Computed values

According to HSE, HfTiO4 (hafnium titanate) [P2_1] has a calculated direct gap Eg,dir of 4.409 eV.
At the PBE+D3(BJ) level, In2GeSiO7 [Cm] (ε = +1.5% along [100], all other strain components zero) (remark: doubtful) shows a directionally averaged hole effective mass (harmonic mean) of 1.658 mₑ.
According to GGA-PBE, Zn2STe [R3m] (+1.5% uniaxial deformation along [0001]) has a volume of 24.8 A^3/atom.
According to GGA-PBE, a 2D sheet of HfSeTe (biaxially strained in plane by +2.4%) has an average distance from each atom to its closest neighbor of 2.774 Å, a separation of the outermost nuclei along the surface normal of 3.252 Å, a shortest Se–X distance (X in the first shell) of 2.700 Å and a d_max from Se to its first coordination shell of 2.700 Å.
According to GGA-PBEsol, Si5C3Ge2 [I-4m2] (+3.6% uniaxial strain along [001], other dimensions held) has an average distance from each atom to its closest neighbor of 2.035 Å, a shortest C–X distance (X in the first shell) of 1.945 Å and a d_max from C to its first coordination shell of 1.967 Å.
At the HSE06@PBE level, Sn2GeSiO8 [Cmmm] shows a calculated Eg of 3.28 eV.
At the GGA-PBE level, Fe2Pt2PdNi [Cm] shows a density of states N(E) averaged over approximately EF ± 0.2 eV of 0.876 states/eV per atom, a spin polarization P close to the Fermi level of -52.36 % and a largest local magnetic moment (spin contribution) of 2.995 Bohr magnetons.
According to LDA, In3PAs2 [I-4m2] has a K0 of 63 GPa.
At the MACE-MPA-0 (machine-learned potential) level, Hf2Zr2SnSe10 [R-3m] (remark: doubtful: it relaxed to a cell whose proportions differ from the given one's by over 8%; without LO-TO splitting) shows a highest phonon wavenumber at q = 0 (without LO–TO splitting) of 205 cm-1.
According to GGA-PBE, Zn3SSeTe [Cm] (-0.8% uniaxial strain along [010]) has a volume of 24.0 A^3/atom.
At the GGA-PBEsol level, Pb5C3 [Pmm2] shows a density of states N(E) averaged over approximately EF ± 0.2 eV of 0.288 states/eV per atom.
According to GGA-PBEsol, BaSrTi2O6 (BST 50/50) [R3m] ((0001) biaxial strain, ε = +1.5%) has a volume of 12.6 A^3/atom.
At the SevenNet-l3i5 (machine-learned potential) level, MnCoNi2 [F-43m] shows a lowest optical phonon frequency at Γ (imaginary shown as negative) of 161.1 cm-1.
At the vdW-DF-C09 level, CdHfMoO6 [P312] shows an effective mass of electrons of 1.27 mₑ.
According to r²SCAN, YSc2N3 [P-3m1] (-1% uniaxial deformation along [0001]) (remark: without LO-TO splitting) has a highest phonon wavenumber at q = 0 (without LO–TO splitting) of 638 cm-1.
At the GGA-PBE level, CrMoN2 [Pmm2] ((001) biaxial strain, ε = +2%) shows a density of states N(E) averaged over approximately EF ± 0.2 eV of 0.693 states/eV per atom, an average Fermi velocity of 3.310 10⁵ m/s, an energy relative to the unstrained structure of 16.88 meV atom⁻¹ and an average in-plane stress (tensile positive) of 14.45 GPa.
According to GFN1-xTB (tight binding), Al2GaP2As [Cm] has a K0 of 67 GPa.
At the PET-OMat-S (machine-learned potential) level, Cu [Im-3m] shows a volume of 11.8 A^3/atom. Experimentally, Cu (Fm-3m) has a volume of 11.81 Å³/atom (diffraction).
At the GGA-PBE level, BaPd2As2 [C2/m] shows a density of states N(E) averaged over approximately EF ± 0.2 eV of 0.476 states/eV per atom.
At the GGA-PBE level, Li2BiNbO6 [R-3] shows a C13 of 83.73 GPa, a C33 of 191.4 GPa, a C44 of 86.53 GPa, a Poisson's ratio (Hill) of 0.240, a polycrystalline longitudinal elastic wave velocity vl of 6.077 km s⁻¹ and a polycrystalline transverse sound velocity of 3.554 km s⁻¹.
At the LDA level, a 2D sheet of AgInI2 (uniaxial ε = +1.6% along the shortest lattice translation) (remark: doubtful) shows a directionally averaged hole effective mass (harmonic mean) of 0.532 mₑ.
According to GGA-PBEsol, TiVCN [P4/mmm] (+2% uniaxial strain along [001]) (remark: doubtful) has an energy relative to the unstrained structure of 7.404 meV atom⁻¹.
According to PET-MAD-S 1.6+D3(BJ) (machine-learned potential), zincblende zinc monoxide (-0.8% uniaxial deformation along [111]) has an energy relative to the unstrained structure of 0.421 meV atom⁻¹ and a uniaxial stress (tension positive) of -1.389 GPa.
At the PW91 level, MgSc6HfO12 [C2] ((001) biaxial strain, ε = -1%) shows an effective mass of electrons of 0.80 mₑ.
At the PBE+D3(BJ) level, Mo3ReS4Se4 [P3m1] (ε_biax = +2% in the (0001) plane, all other strains zero) (remark: doubtful) shows a density of states N(E) averaged over approximately EF ± 0.4 eV of 0.298 states/eV per atom.
According to PET-OMat-S (machine-learned potential), CuTaO3 [R-3c] (under 4 GPa pressure) has a volume of 11.1 A^3/atom.
According to PET-OMat-S (machine-learned potential), Al2PAs [R3m] has a C44 of 37.81 GPa, a Poisson's ratio (Hill) of 0.257, an estimated Vickers hardness (empirical correlation) of 6.449 GPa, a polycrystalline longitudinal elastic wave velocity vl of 6.605 km s⁻¹, a polycrystalline transverse sound velocity of 3.777 km s⁻¹ and a Debye temperature from elastic constants of 444.8 K.
At the GFN1-xTB (tight binding) level, In3AlGa2N6 [P31m] shows a volume of 14.9 A^3/atom.
According to revTPSS, W6Ir5Pt [Pmm2] (under 10 GPa pressure) has a density of states N(E) averaged over approximately EF ± 0.4 eV of 0.548 states/eV per atom.
At the HSE06@PBE level, Na3SrYSe4 [P-43m] shows a calculated Eg of 3.22 eV.
According to rigid-ion Morse (force field), TiSiO4 [Cmmm] has an arithmetic mean of the Voigt and Reuss shear moduli of 128.8 GPa, a Young's modulus E in the Hill approximation of 332.9 GPa, a Poisson's ratio (Hill) of 0.293, a polycrystalline longitudinal elastic wave velocity vl of 10.31 km s⁻¹, a polycrystalline transverse sound velocity of 5.581 km s⁻¹ and a Debye temperature from elastic constants of 879.5 K.
At the GGA-PBEsol level, cubic palladium diselenide shows a volume of 19.5 A^3/atom. Experimentally, PdSe2 (Pbca) has a volume of 21.20 Å³/atom (diffraction).